Computed values

When intermetallic Hf₂MnRh [P4/mmm] is calculated with r²SCAN, the volume is 16.3 Å^3/atom.

When intermetallic Sr₃CaRh [Ima2] is calculated with r²SCAN, the volume is 40.1 Å^3/atom.

When BaNb₃S₆ (barium niobium sulfide) [P6₃/mcm] is calculated with r²SCAN, the volume is 23.6 Å^3/atom.

We ran r²SCAN on HgCd₂NpO₆ (mercury cadmium neptunium oxide) [R3] and found that its volume is 14.2 Å^3/atom.

We ran r²SCAN on intermetallic Hf₄AgZn [P4/mmm] and found that its volume is 20.0 Å^3/atom.

When intermetallic Sc₆HfAl [P4/mmm] is calculated with r²SCAN, the volume is 23.1 Å^3/atom.

When Nb3WMo2 [Imma] is calculated with r²SCAN, the volume is 16.7 Å^3/atom.

When Rb₂PuF₇ (rubidium plutonium fluoride) [C2/c] is calculated with r2SCAN+U, the volume is 16.2 Å^3/atom.

We ran r²SCAN on TlCd₂SbO₆ [R3] and found that its volume is 13.1 Å^3/atom.

We ran r2SCAN+rVV10 on K3Pb4Cl12 [Im-3] and found that its volume is 33.6 Å^3/atom.

When KSrF4 [I41/amd] is calculated with r²SCAN, the volume is 17.2 Å^3/atom.

When VAt₂Cl [Cmcm] is calculated with r2SCAN+rVV10, the volume is 33.0 Å^3/atom.

When LiPuF₄ (lithium plutonium fluoride) [I4₁/a] is calculated with r2SCAN+U, the volume is 13.2 Å^3/atom.

When YTa₂B₆ (yttrium tantalum boride) [P6/mmm] is calculated with r²SCAN, the volume is 9.9 Å^3/atom.

When intermetallic Zr₂GaBi₃ [P4̄m2] is calculated with r²SCAN, the volume is 24.5 Å^3/atom.

When C₁₂H₁₄O₁₆Zn₃ [P1̄] is calculated with r2SCAN+rVV10, the volume is 9.2 Å^3/atom. When C12H14O16Zn3 (P-1) is measured, the volume is 9.74 Å³/atom (298 K, diffraction).

We ran r2SCAN+rVV10 on TlGdP2Se6 [P21] and found that its volume is 26.1 Å^3/atom.

When intermetallic ScRhAu₂ [I4̄m2] is calculated with r²SCAN, the volume is 16.7 Å^3/atom.

We ran r²SCAN on intermetallic Ca₂Au₅Ga₃ [Cmc2₁] and found that its volume is 19.7 Å^3/atom.

When Rb₃Na₂CuF₉ (rubidium sodium copper fluoride) [P3̄m1] is calculated with r²SCAN, the volume is 15.2 Å^3/atom.

When YSbAt₆ [C2] is calculated with r2SCAN+rVV10, the volume is 44.9 Å^3/atom.

When intermetallic Mg₂HfPd₃ [Cmmm] is calculated with r²SCAN, the volume is 16.8 Å^3/atom.

When Mg6RhBi2 [Immm] is calculated with r2SCAN+rVV10, the volume is 25.0 Å^3/atom.

When LaAg₃Cl₆ (lanthanum silver chloride) [R3̄] is calculated with r2SCAN+rVV10, the volume is 26.1 Å^3/atom.

We ran r²SCAN on SrCo₂Ga₂B (strontium cobalt gallium boride) [P4/mmm] and found that its volume is 15.2 Å^3/atom.

When intermetallic Ca₂Zn₃In₅ [Ibam] is calculated with r²SCAN, the volume is 23.5 Å^3/atom.

When K₃PO₄·7H₂O [P2₁] is calculated with r²SCAN, the volume is 10.0 Å^3/atom. In experiments on it, the volume is 10.09 Å³/atom (100 K, diffraction).

When RhO(PO₄) [C2/c] is calculated with r²SCAN, the volume is 11.8 Å^3/atom.

When intermetallic Ca₅Bi [Cmmm] is calculated with r²SCAN, the volume is 36.1 Å^3/atom.

When C10H18F6N4Si [P21/c] is calculated with r2SCAN+rVV10, the volume is 8.4 Å^3/atom.

When intermetallic Nb₆RuIn [Pm3̄] is calculated with r²SCAN, the volume is 17.8 Å^3/atom.

We ran r2SCAN+rVV10 on C₂₄H₃₀N₄NiO₂ [P1̄] and found that its volume is 8.9 Å^3/atom.